LDA gives Si substituting for Al in Ti4InAlC2 (space group P-6m2, no. 187) (sublattice concentration 1/4) an a-axis lattice constant of 3.048 angstrom, a unit-cell edge length c of 13.56 angstrom, a ⟨d⟩ from the doped site to its 12 NNs of 2.913 angstrom and a relative variation of the volume per atom of -1.042 %.
r²SCAN gives matlockite-type BaFCl an a-axis lattice constant of 4.400 angstrom and a unit-cell edge length c of 7.230 angstrom. Measurements on it find a = 4.394 Å (PbFCl type).
r²SCAN gives Ta3Mo3N4 (space group P4mm, no. 99) an a-axis lattice constant of 3.028 angstrom and a unit-cell edge length c of 12.63 angstrom.
PBE gives Ga substituting for Zn (site 2 of 3) in Mg2Zn3O5 (space group Cm) (1 in 9) an a-axis lattice constant of 10.84 angstrom, a b-axis length of 3.288 angstrom, a unit-cell edge length c of 8.015 angstrom, a ⟨d⟩ from the doped site to its 4 NNs of 1.913 angstrom and a relative variation of the volume per atom of 0.885 %.
PBE gives niobium(IV) carbide (NbC) (space group I4/mmm, no. 139) (ε_biaxial = +0.75%, strain plane (001)) an a-axis lattice constant of 3.189 angstrom and a unit-cell edge length c of 4.466 angstrom.
PBEsol gives hcp yttrium (space group P63/mmc, no. 194) an a-axis lattice constant of 3.592 angstrom and a unit-cell edge length c of 5.593 angstrom. Measurements on it find a = 3.65, c = 5.73 Å (hexagonal).
PBEsol gives Ga substituting for Si (11-fold site) in Ni7Si4 (space group P-6m2, no. 187) (25% Ga doping) an a-axis lattice constant of 3.857 angstrom, a unit-cell edge length c of 9.743 angstrom, a ⟨d⟩ from the doped site to its 11 NNs of 2.473 angstrom and a relative variation of the volume per atom of 2.336 %.
PBEsol predicts that hafnium germanate (HfGeO4) (space group Pmn21, no. 31) has an a-axis lattice constant of 3.834 angstrom, a unit-cell edge length c of 9.017 angstrom, a density ρ of 4.924 g cm⁻³, a mean nearest-neighbour (NN) spacing of 1.828 angstrom and a mean separation ⟨d⟩ between hafnium and its 5 closest neighbors of 1.998 angstrom.
PBEsol predicts that InGaN2 (space group P3m1) has an a-axis lattice constant of 3.351 angstrom, a unit-cell edge length c of 5.493 angstrom, a density ρ of 6.609 g cm⁻³, a mean nearest-neighbour (NN) spacing of 1.993 angstrom and a minimum interatomic distance of 1.925 angstrom.
LDA predicts that Ti substituting for Hf in HfTaC2 (space group R-3m, no. 166) (sublattice concentration 1/7) has an a-axis lattice constant of 3.156 angstrom, a unit-cell edge length c of 15.53 angstrom, a ⟨d⟩ from the doped site to its 6 NNs of 2.225 angstrom and a relative variation of the volume per atom of -1.212 %.
PBEsol predicts that Se substituting for P (next to 1 Al and 3 Ga) in AlInGa4P4As2 (space group Cm, no. 8) (sublattice concentration 1/12) has an a-axis lattice constant of 6.871 angstrom, a b-axis length of 11.89 angstrom, a unit-cell edge length c of 6.851 angstrom, a ⟨d⟩ from the doped site to its 4 NNs of 2.558 angstrom and a relative variation of the volume per atom of 1.165 %.
rev-vdW-DF2 gives Nb substituting for W (next to 6 O) in WOSe (space group P-6m2, no. 187) (25% Nb doping) an a-axis lattice constant of 3.067 angstrom, a unit-cell edge length c of 11.63 angstrom, a ⟨d⟩ from the doped site to its 6 NNs of 2.123 angstrom and a relative variation of the volume per atom of 0.524 %.
PBEsol predicts that MoPt2-type VNi2 has an a-axis lattice constant of 2.497 angstrom, a b-axis length of 3.518 angstrom, a unit-cell edge length c of 7.506 angstrom, a density ρ of 8.478 g cm⁻³, a mean nearest-neighbour (NN) spacing of 2.487 angstrom and a minimum interatomic distance of 2.484 angstrom. Experiment gives it a = 2.559, b = 3.549, c = 7.641 Å (diffraction, on the paper's own axes).
PBEsol predicts that Fe substituting for Co in half-Heusler ZrCoBi (6.25% Fe doping) has an a-axis lattice constant of 6.142 angstrom, a ⟨d⟩ from the doped site to its 8 NNs of 2.651 angstrom and a relative variation of the volume per atom of 0.113 %.
PBE gives F substituting for O in stishovite (silicon(IV) oxide) ((001)-oriented, in-plane biaxial strain of -3.6%, 1 of 16 sites doped) an a-axis lattice constant of 4.081 angstrom, a unit-cell edge length c of 2.833 angstrom, a ⟨d⟩ from the doped site to its 3 NNs of 1.938 angstrom and a relative variation of the volume per atom of 3.070 %.
PBE+D3(BJ) predicts that As substituting for Te in Pt2SSe2Te (space group Pm, no. 6) (12.5% As doping) has an a-axis lattice constant of 4.905 angstrom, a b-axis length of 3.782 angstrom, a unit-cell edge length c of 6.549 angstrom, a ⟨d⟩ from the doped site to its 3 NNs of 2.533 angstrom and a relative variation of the volume per atom of -1.127 %.
PBE gives As substituting for Se (site 2 of 4) in AgFeGa4Se8 (space group P1, no. 1) (sublattice concentration 1/16) an a-axis lattice constant of 5.463 angstrom, a b-axis length of 7.066 angstrom, a unit-cell edge length c of 10.47 angstrom, a ⟨d⟩ from the doped site to its 3 NNs of 2.464 angstrom and a relative variation of the volume per atom of -0.711 %.
PBE+D3(BJ) predicts that Cu2STe (space group P4mm, no. 99) has an a-axis lattice constant of 3.679 angstrom and a unit-cell edge length c of 5.414 angstrom.
PBE+D3(BJ) predicts that As substituting for Se (site 1 of 2) in γ-gallium monoselenide ((0001)-oriented, in-plane biaxial strain of -1%, 1 of 14 sites doped) has an a-axis lattice constant of 3.742 angstrom, a unit-cell edge length c of 23.47 angstrom, a ⟨d⟩ from the doped site to its 3 NNs of 2.422 angstrom and a relative variation of the volume per atom of -2.155 %.
r2SCAN+rVV10 gives Ga substituting for Ge in GeSb2STe3 (space group R3m, no. 160) (sublattice concentration 1/4) an a-axis lattice constant of 4.144 angstrom, a unit-cell edge length c of 40.81 angstrom, a ⟨d⟩ from the doped site to its 3 NNs of 2.762 angstrom and a relative variation of the volume per atom of -0.842 %.
PBEsol predicts that Ge2Si3 (space group Cm, no. 8) has an a-axis lattice constant of 6.772 angstrom, a b-axis length of 19.56 angstrom and a unit-cell edge length c of 3.911 angstrom.
rev-vdW-DF2 predicts that As substituting for Se (next to 3 W) in WMo3Se2Te6 (space group P3m1, no. 156) (sublattice concentration 1/6) has an a-axis lattice constant of 3.481 angstrom, a unit-cell edge length c of 27.50 angstrom, a ⟨d⟩ from the doped site to its 3 NNs of 2.555 angstrom and a relative variation of the volume per atom of -0.237 %.
PBE predicts that zinc-blende tantalum(IV) carbide has an a-axis lattice constant of 4.834 angstrom.
PBEsol predicts that RbBi2 (space group I41/amd, no. 141) has an a-axis lattice constant of 6.668 angstrom, a unit-cell edge length c of 9.708 angstrom, a density ρ of 7.747 g cm⁻³, a mean nearest-neighbour (NN) spacing of 3.529 angstrom and a mean separation ⟨d⟩ between rubidium and its 16 closest neighbors of 3.992 angstrom.